Computed values

According to r²SCAN, Cr3B4 (space group Immm) has a V/N of 8.0 A^3/atom. Experiment gives it a volume of 8.20 Å³/atom (diffraction).

According to PBEsol against the same mixture, Mg3BeSe4 (space group I-42m) (compare: mixture) has a PBEsol energy relative to the mixture of competing phases of 34 meV/atom.

At the r²SCAN level, CaI$_{2}$O$_{8}$ (space group P$\bar{1}$) shows an enthalpy of formation of -0.72 eV per atom.

According to r2SCAN+U, AgCuMnO$_{4}$ (space group P2/m) has a density of 5.31 g/cm^3, an E$_{hull}$ (compound itself excluded from the hull) of 25 meV/atom and a N(E$_{F}$) of 0.15 per eV per atom.

According to r2SCAN+U, GaMoO3 (space group R32) has a magnetization M of 0.00 Bohr magnetons per atom.

According to r²SCAN, Cs2RbIrO6 (space group Fm-3m) has a magnetization M of 0.00 Bohr magnetons per atom.

According to r²SCAN, Bi$_{2}$Mg$_{4}$PbZn (space group R3m) has a V/N of 26.6 A^3/atom.

According to r2SCAN+U, F$_{13}$K$_{3}$Ti$_{2}$V$_{2}$ (space group I4/mmm) has a calculated E$_{g}$ of 1.72 eV.

According to r²SCAN, LiNdO$_{2}$ (space group P2$_{1}$/c) has a V/N of 12.4 A^3/atom.

According to r2SCAN+U, F$_{6}$KMnRb (space group F$\bar{4}$3m) has a density of 2.93 g/cm^3 and an E$_{hull}$ (compound itself excluded from the hull) of 48 meV/atom.

At the r²SCAN level, AlB$_{2}$BiO$_{6}$ (space group R$\bar{3}$) shows an incompressibility of 172 GPa.

At the r2SCAN+rVV10 fit to orders, mean field level, CrInSe$_{3}$ (space group R3m) shows a Curie temperature T$_{C}$ in the mean-field approximation (energy-mapping method) of 419 K.

At the r2SCAN+U level, MnFeP2O7 (space group P1) shows a calculated E$_{g}$ of 3.43 eV.

At the r2SCAN+rVV10 level, GeK$_{2}$Sc$_{2}$Te$_{5}$ (space group R3m) shows a density of 4.70 g/cm^3, an E$_{hull}$ (compound itself excluded from the hull) of 17 meV/atom and an energy of cohesion of 3.86 eV per atom.

According to r2SCAN+D4, ordered Zr$_{0.5}$Ti$_{0.5}$Te$_{2}$ (space group P2/m) has a density of 6.08 g/cm^3, an E$_{hull}$ (compound itself excluded from the hull) of 15 meV/atom and a N(E$_{F}$) of 0.32 per eV per atom.

At the r²SCAN level, AlAu$_{2}$Ti (space group Fm$\bar{3}$m) shows a density of 11.81 g/cm^3, an E$_{hull}$ (compound itself excluded from the hull) of 38 meV/atom, an energy of cohesion of 4.24 eV per atom and a N(E$_{F}$) of 0.45 per eV per atom.

At the rev-vdW-DF2 level, As$_{2}$Te$_{3}$ (space group R3c) shows a calculated E$_{g}$ of 0.79 eV. As measured, As2Te3 (amorphous) has an optical gap of 0.83 eV (298 K, from (αħω)^1/2 extrapolation).

According to r²SCAN, InNa$_{5}$O$_{4}$ (space group P$\bar{4}$2m) has a density of 3.33 g/cm^3, an E$_{hull}$ (compound itself excluded from the hull) of 204 meV/atom and an energy of cohesion of 3.28 eV per atom.

At the r2SCAN+rVV10 level, AgBr$_{5}$Hg$_{2}$ (space group Cm) shows an enthalpy of formation of -0.48 eV per atom.

At the an independent-particle absorption spectrum (r2SCAN+rVV10, shifted to HSE06's gap) level, AsH$_{6}$LiO$_{6}$ (space group P3) (gap: HSE06, wavelength: 589, thickness: 500) shows an Abbe number (ν$_{d}$) of 73.5.

According to G0W0 with the Wannier-Mott model (from r2SCAN), zinc-blende CdS (remark: with the Wannier-Mott model standing in for that equation) has a calculated optical gap E$_{opt}$ from G_0W_0 plus the Bethe-Salpeter equation of 2.31 eV. When CdS (F-43m) is measured, the band gap is 2.42 eV (sphalerite, 298 K).

According to r²SCAN, KLi(N3)2 (space group C2/m) has a V/N of 14.5 A^3/atom.

According to r²SCAN, MnV$_{2}$ (space group I4/mmm) (remark: the magnetic order is undecided) has a magnetization M of 0.00 Bohr magnetons per atom.

According to PBE, B2 Er1 Fe2 (space group I4/mmm, No. 139) (without spin polarization) has a density of 8.37 g/cm^3 and a N(E$_{F}$) of 1.18 per eV per atom.

According to r2SCANh, K$_{4}$Lu$_{9}$Na$_{3}$O$_{18}$Tl$_{2}$ (space group C2/m) has an enthalpy of formation of -2.93 eV per atom.

According to HSE06, BeN$_{2}$Si (space group Cm) has an enthalpy of formation of -1.27 eV per atom.

At the r²SCAN level, I$_{2}$MgO$_{8}$ (space group P$\bar{1}$) shows an enthalpy of formation of -0.59 eV per atom.

At the PBE level, Bi$_{3}$La$_{5}$ (space group P6$_{3}$/mcm) shows a density of 7.92 g/cm^3, an E$_{hull}$ (compound itself excluded from the hull) of -8 meV/atom, an energy of cohesion of 4.43 eV per atom and a N(E$_{F}$) of 1.19 per eV per atom.

At the HSE06 level, NaEuBO3 (space group C2/m) shows a HSE06 band gap of 2.30 eV.

At the r2SCAN+rVV10 level, GeHg$_{2}$Te$_{4}$ (space group I$\bar{4}$) shows a modulus of rigidity (G) of 16 GPa and a Young's modulus E of 42 GPa.

According to derived from G0W0 from HSE06, Cs$_{2}$O$_{3}$Sn$_{2}$ (space group R$\bar{3}$m) (start: HSE06) has a ΔE$_{g}$ (G₀W₀ − HSE06) of 0.96 eV.

According to r²SCAN, AuCa$_{3}$Tl (space group I4mm) has an enthalpy of formation of -0.55 eV per atom.